Calculated properties

compound & symmetry & functional & mean atomic volume [A^3/atom] & experiment \\
\hline
HgFeF$_5$ & Immm & r2SCAN+U & 15.2 & - \\
Li$_2$Ca$_2$MgO$_4$ & R$\bar{3}$m & r²SCAN & 10.8 & - \\
PaTi2O2 & Cmmm & r²SCAN & 13.2 & - \\
Cr(BF4)F & C2 & r2SCAN+rVV10 & 11.4 & - \\
KGdTe4 & P4/nbm & r2SCAN+rVV10 & 33.8 & volume = 33.85 Å³/atom (diffraction) \\
Li$_2$CuSb & F$\bar{4}$3m & PBE & 15.9 & - \\
MnF3 & R3 & r2SCAN+U & 13.8 & MnF3 (C2/c): volume = 12.55 Å³/atom (diffraction) \\
Tm$_2$Pd$_3$Si$_5$ & Ibam & PBE & 16.9 & - \\
Tl$_3$SeF & Cmcm & r²SCAN & 27.4 & - \\
Ag$_5$Te$_2$S & Fmmm & PBE & 23.9 & - \\
Ag$_2$MnIn & Fm$\bar{3}$m & r²SCAN & 18.0 & - \\
CaGaGe & P6$_3$/mmc & r²SCAN & 22.1 & volume = 22.31 Å³/atom (diffraction) \\
BaCo$_2$O$_4$ & I$\bar{4}$ & r2SCAN+U & 16.2 & - \\
K$_5$Sb$_4$ & C2/m & r²SCAN & 39.9 & - \\
AgVF$_7$ & Cmcm & r2SCAN+U & 16.2 & - \\
RbPd$_3$AsTe$_3$ & R3m & r2SCAN+rVV10 & 29.6 & - \\
B2 LuAu & Pm$\bar{3}$m & r²SCAN & 21.5 & volume = 21.35 Å³/atom (diffraction) \\
Th$_2$Co$_{12}$Ni$_5$ & R$\bar{3}$m & r²SCAN & 13.0 & - \\
AgFe$_2$O$_4$ & P2/m & r²SCAN & 12.8 & - \\
Mn3Ge2 & C2/m & r²SCAN & 16.3 & - \\
CsFeSe2 & C2/c & HSE06 & 34.5 & - \\
YThMn4 & F-43m & r²SCAN & 20.1 & - \\
Si3I3Cl5 & P1 & rev-vdW-DF2 & 34.3 & - \\
Ba2LaUO6 & Fm-3m & r2SCAN+U & 18.2 & - \\